Simulation summary

## sodium yttrium oxide in R-3m
PBE results
V/N: 14.1 Å³/atom
lab value: NaYO2 (C2/c): volume = 13.62 Å³/atom (diffraction)

## ZnCu2 in I4/mmm
PBE results
density of states N(E) averaged over approximately EF ± 0.2 eV: 0.299 states/eV per atom
average Fermi velocity: 10.82 10⁵ m/s